Calculated properties

As measured, NaAuTe (P63/mmc) has a volume of 25.54 Å³/atom (diffraction).
Task: estimate the PET-OMAD-S (machine-learned potential) result for tetragonal NaAuTe (space group #129).
Answer: volume 24.4 Å³ per atom

Task: estimate the MACE-MPA-0 (machine-learned potential) result for hexagonal MgIr6Ga6 (space group #191) (at 4 GPa).
Answer: volume 15.8 Å³ per atom

Q: What does DFT-LDA give for ScMn2AlC (space group P4/mmm) (spins alternating (100) planes)?
A: The volume is 12.1 Å³ per atom.

When NiCu2Sn (Fm-3m) is measured, the volume is 13.26 Å³/atom (diffraction).
Q: What does DFT (PBEsol) give for hexagonal NiCu2Sn (space group #187)?
A: The volume is 15.5 Å³ per atom.

When unstrained La2Sb (I4/mmm) is measured, the volume is 32.32 Å³/atom (diffraction).
Task: estimate the PET-OMat-S (machine-learned potential) result for tetragonal La2Sb (space group #139) (+2% biaxial strain in the (001) plane).
Answer: volume 33.8 Å³ per atom

Q: What does PET-OMat-S (machine-learned potential) give for monoclinic ZrPdNi2Si4 (space group #6) (+1.5% biaxial strain in the (001) plane)?
A: The volume is 14.5 Å³ per atom.

Task: estimate the MACE-MPA-0 (machine-learned potential) result for tetragonal Hf2ZrTiS8 (space group #111) (at 5 GPa).
Answer: volume 19.3 Å³ per atom

Q: What does DFT (PBEsol) give for tetragonal ordered PbTe0.5S0.5 (space group #123)?
A: The volume is 30.4 Å³ per atom.

Task: estimate the DFT (PBEsol) result for tetragonal ordered Ag2Sb0.75As0.25 (space group #99).
Answer: volume 19.7 Å³ per atom

Measurements on SnSe2 (P-3m1) find a volume of 25.74 Å³/atom (diffraction).
Q: What does MACE-MPA-0 (machine-learned potential) give for SnSe2 (space group P6222) (remark: doubtful: it relaxed to a cell whose proportions differ from the given one's by over 8%)?
A: The volume is 43.8 Å³ per atom.

When TiO2 (P42/mnm) is measured, the volume is 10.38 Å³/atom (diffraction).
Q: What does DFT-LDA give for tetragonal TiO2 (titanium(IV) oxide) (space group #137)?
A: The volume is 9.4 Å³ per atom.

When unstrained Ba3MgNb2O9 (P-3m1) is measured, the volume is 13.64 Å³/atom (diffraction).
Q: What does SevenNet-l3i5 (machine-learned potential) give for trigonal Ba3MgNb2O9 (barium magnesium niobium oxide) (space group #164) (-3.6% uniaxial strain along [0001])?
A: The volume is 14.0 Å³ per atom.

Q: What does DFT (PBE) give for trigonal ordered Sn0.375Si0.125Ge0.5 (space group #156) (+1.5% biaxial strain in the (0001) plane)?
A: The volume is 28.6 Å³ per atom.

Q: What does DFT (PBE) give for tetragonal Mn2CuAuIn8 (space group #89) (-1% uniaxial strain along [110])?
A: The volume is 21.3 Å³ per atom.

Task: estimate the WC result for InGaSb2 (space group F-43m).
Answer: volume 32.2 Å³ per atom

Task: estimate the DFT (PBE) result for CrB-type CuZr.
Answer: volume 17.7 Å³ per atom

Q: What does DFT (PBE) give for AgAu2 (space group Cmcm) (+0.5% biaxial strain in the (001) plane)?
A: The volume is 17.9 Å³ per atom.

Task: estimate the DFT (PBEsol) result for cubic SnSrTi2O6 (space group #225).
Answer: volume 11.9 Å³ per atom

When GaN (P63mc) is measured, the volume is 11.52 Å³/atom (diffraction).
Q: What does optB86b-vdW give for zinc blende gallium mononitride (space group #216)?
A: The volume is 11.5 Å³ per atom.

Task: estimate the DFT (PBE) result for orthorhombic Ag4Bi (space group #68).
Answer: volume 22.0 Å³ per atom

Task: estimate the PET-MAD-S 1.6 (machine-learned potential) result for trigonal Pt2NiCuAl5 (space group #156).
Answer: volume 16.4 Å³ per atom

Task: estimate the DFT (PBEsol) result for monoclinic ordered Sn0.3Ge0.4Si0.3 (space group #8) (remark: doubtful: it relaxed to a cell whose proportions differ from the given one's by over 8%).
Answer: volume 25.2 Å³ per atom

Q: What does r²SCAN+D3(BJ) give for orthorhombic AlB3N4 (space group #44) (at 1.5 GPa)?
A: The volume is 9.9 Å³ per atom.

Q: What does MEAM (force field) give for orthorhombic FeMnNi (space group #42)?
A: The volume is 11.8 Å³ per atom.